DFT results

Formula & Symmetry & System & Functional & Remark & Result & lab value \\
\hline
B20 CoSi & P213 & N on Si's site & RPBE & not checked against measurements & relaxation volume 1.0 Å³; local moment on the solute 0.0 μB; change in the total moment from the defect 0.0 μB; slope of the formation energy with tensile biaxial strain in the (001) plane -15 meV/%; slope of the formation energy with tensile strain under uniaxial stress along [100] -5 meV/% & - \\
amorphous oxide of In and Ga in the atomic ratio 1:1 & - & O atom (bonded to 4 In at 2.12 to 2.42 Å), quenched, defect-free, sample ID 4 & r²SCAN with semicore states & such values missed their lab check; a learned potential made the glass & quadrupole coupling C_Q of ¹⁷O 1.80 MHz & - \\
NiAl & Pm-3m & (401) surface, unreconstructed, vicinal to Al-ended (100), second lowest-energy edge termination in PBEsol at midway chemical potentials, whose least coordinated atom is Al with 6 neighbours, with 0.5 more Al atoms per period than the crystal and its terraces would have & LDA on rescaled PBEsol geometries & not checked against measurements & work function 4.25 eV & NiAl (CsCl structure (B2), Pm-3m): work function = 4.81 eV ((110) face, photoemission low-energy cutoff) \\
the aqueous cleavage of the Si-N bond of Si(OH)3-NH2 (a cluster model of silicon nitride) by acid hydrolysis with H3O⁺ & - & 3 further explicit waters, etchant at 1 mol/L, associative path & r²SCAN-D4/SMD//B3LYP-D4 & this method missed its lab check; the change with temperature is unreliable; ωB97M-V's Si-N barriers are far below those from measured etch rates & log10 of the Eyring rate per bond in s⁻¹ (80 °C, 1 mol/L of etchant) 9.2; log10 of the Eyring rate per bond in s⁻¹ (160 °C, 1 mol/L of etchant) 8.6 & - \\
Si(001)-(2×1) surface covered with adsorbed hydrogen & - & band of the wag of GeH2 bonded to two Si (mixed with the twist of GeH2 bonded to two Si; one mode per cell) at the reacting site before the step H* + H* → H2(g) (with one atom from each of two neighbouring top atoms that aren't dimerised (SiH-H and GeH-H); each site atom also has an outer H), A_cell = 2.4 nm² & GGA-PBEsol & not checked against measurements & infrared intensity (per cell, field normal to the surface) 0.0 km/mol & - \\
scission of SiClI2* into SiI2* and Cl* on the (011) face of PtSi terminated by Si (axes b < a < c) & - & - & harmonic transition-state theory on optB88-vdW//rev-vdW-DF2 & the same calculation in rev-vdW-DF2 missed its lab check on barriers; an earlier saddle may be higher; further bonds break past the saddle & log10 of the backward rate constant in s⁻¹ (300 °C, per site at unit coverages) 10.7 & - \\
the reaction Ru(MeCp)* → Ru* + (MeCp)* on Ru(0001) & - & - & RPBE//rev-vdW-DF2 & DFT didn't follow the whole path & activation barrier from the adsorbed reactant 1.57 eV & - \\
the gas-phase dissociation SnF4(AsH3) → SnF3(AsH3) + F & - & - & r²SCAN-D4//ωB97X-D3(BJ) & not checked against measurements & bond dissociation energy at 0 K 4.58 eV & - \\